First-principles data

tungsten thiotetrabromide [P-1], pressure: 1 GPa; r²SCAN+D3(BJ) (remark: doubtful); directionally averaged hole effective mass (harmonic mean) 1.440 m₀
MgCdHgTe3 [C222_1]; DFT-PBEsol; directionally averaged hole effective mass (harmonic mean) 0.161 m₀; modulus of rigidity (Hill average) 13.09 GPa; modulus of elasticity (Hill average) 35.37 GPa; ν_VRH 0.351; speed of sound (longitudinal, polycrystalline) 3.125 km/s
K2Pt4SeS5 [Cm], with the lattice vectors of Rb2Pt4SeS5; DFT-PBEsol (remark: doubtful: two programs disagree under PBEsol); directionally averaged hole effective mass (harmonic mean) 1.254 m₀
Pb2AlTaO6 [Fm-3m]; DFT (r2SCAN); directionally averaged hole effective mass (harmonic mean) 0.464 m₀; optical transition energy (median) 6.757 eV
K2SnHfSe4 [Imma]; DFT (r2SCAN); directionally averaged hole effective mass (harmonic mean) 0.283 m₀; configurational energy relative to the ordered P2/m structure containing 46% unlike pairs 16.83 meV atom⁻¹
La2Zr2O7 [Fd-3m], +2.4% biaxial strain in the (111) plane, other dimensions held; hybrid DFT (HSE06) (remark: doubtful); directionally averaged hole effective mass (harmonic mean) 1.361 m₀
tungsten diselenide [P-6m2]; DFT (r2SCAN) (remark: doubtful); directionally averaged hole effective mass (harmonic mean) 1.094 m₀ [measured: WSe2 (1H monolayer, P63/mmc): hole mass = 0.4 m_e (monolayer, doped, scanning SET compressibility)]
WO3 [P4/nmm], +2.25% shear strain between [100] and [001]; DFT (LDA) (remark: doubtful); directionally averaged hole effective mass (harmonic mean) 1.514 m₀
Cs2SeS2 [Cmc2_1], uniaxially strained by -3% along [001]; DFT (r2SCAN); directionally averaged hole effective mass (harmonic mean) 3.125 m₀; strain energy per atom 2.031 meV atom⁻¹; uniaxial stress σ (positive in tension) -0.572 GPa
nitrogen [C2/m], pressure: 1.5 GPa; rev-vdW-DF2 (remark: doubtful); directionally averaged hole effective mass (harmonic mean) 4.181 m₀
Be3SeTe2 [Cc]; DFT-PBEsol; directionally averaged hole effective mass (harmonic mean) 0.314 m₀
Sr2CN2H2 [P-3m1]; mTASK; directionally averaged hole effective mass (harmonic mean) 1.795 m₀
Ga2SeSTe [Cc]; DFT-PBEsol; directionally averaged hole effective mass (harmonic mean) 0.457 m₀; optical transition energy (median) 4.692 eV
C7H6N4Te [P-1]; DFT (LDA) (remark: doubtful); directionally averaged hole effective mass (harmonic mean) 2.992 m₀
Al7P4Sb3 [R3]; SG4; directionally averaged hole effective mass (harmonic mean) 0.296 m₀
Ga2SeS [R3m], +2% biaxial strain parallel to (0001), zero out-of-plane strain; r²SCAN+D3(BJ); directionally averaged hole effective mass (harmonic mean) 0.405 m₀; strain energy per atom 7.441 meV atom⁻¹; average of the two in-plane principal stresses (tension taken as positive) 2.631 GPa